DFT results

r2SCAN meta-GGA run on trigonal CsCaAuHg3 in P3m1 finished: bulk resistivity at room temperature = 49.9 μΩ-cm
isotropic Eliashberg theory in PBEsol run on cubic La3PbH in Pm-3m finished: superconducting transition temperature from isotropic Eliashberg theory = 11.6 K
r2SCAN meta-GGA run on tetragonal Sc2PdPt in P4/mmm finished: formation energy = -1.11 eV/atom
r2SCAN+D4 run on beta-MoO3 in P21/c finished: atomic volume = 13.2 Å3/atom; vs expt.: MoO3 (Pnma): volume 12.68 Å³/atom (293 K, diffraction)
r2SCAN, from the optical spectrum run on cubic NiGaAl in F-43m finished: plasma frequency of the Drude term = 8.31 eV
r2SCAN+rVV10 run on Li4Zn5Si3 in Amm2 finished: formation energy = -0.12 eV/atom
scattering in proportion to the density of states in r2SCAN with spin-orbit coupling run on trigonal Sc3C2Cl in P-3m1, temperature: 600, doping: 21 finished: S (n-type, 10²¹ cm⁻³, 600 K, 1/τ ∝ DOS) = -48 μV/K, Seebeck coefficient at 600 K and a hole concentration of 10²¹ cm⁻³ with a scattering rate proportional to the density of states = 165 μV/K
r2SCAN meta-GGA run on cubic NpRh3 in Pm-3m finished: formation energy = -0.56 eV/atom
HSE06 hybrid DFT run on cubic LiTl2InF6 in Fm-3m finished: net spin moment = 0.00 Bohr magnetons per atom
an optimally tuned hybrid (PBE-based, with a spin-orbit correction) run on alpha-ZrNI in Pmmn finished: calculated optimally tuned hybrid-functional separation between the lowest direct gap and the fundamental gap = 0.00 eV
r2SCAN meta-GGA run on vysotskite (PdS) in P42/m finished: ε∞ = 19.60
r2SCAN+rVV10 run on orthorhombic NbMo2Si6 in Fmmm finished: solar absorptance αs (flat surface) = 55 %, plasmonic quality factor −ε1/ε2 at 1550 nm = 0.00, R at 1550 nm = 43 %, reflectance difference between polarizations at 1550 nm = 12 points
r2SCAN+rVV10 run on monoclinic Mg(SeCN)2 in C2/m finished: lowest optical phonon frequency ω_opt(Γ) = 74 cm^-1, top of the phonon spectrum at Γ with the LO–TO correction applied = 2220 cm^-1
r2SCAN meta-GGA run on tetragonal KBiF6 in P42/mcm (remark: without LO-TO splitting) finished: highest optical phonon frequency at Γ = 587 cm^-1
r2SCAN meta-GGA run on cubic MgCu2Ge in Fm-3m finished: atomic volume = 14.0 Å3/atom
r2SCAN, from the Fermi surface run on tetragonal Ba3Sr2Ge3 in I-42m finished: average plasma frequency ωp = 1.76 eV